DFT-PBEsol predicts that AgCd2AlS4 (I-42m) has an energy of formation of -0.7 eV per atom. DFT-PBEsol predicts that DyMn2Ge2 (I4/mmm) has a lattice constant a of 3.904 Å, a lattice constant c of 10.59 Å, a density of 8.593 g/cm³, a mean distance to the nearest neighbour of 2.518 Å and a shortest distance between two atoms of 2.387 Å. Experimentally, it has a = 3.992, c = 10.858 Å (polycrystal, 300 K, powder X-ray diffraction).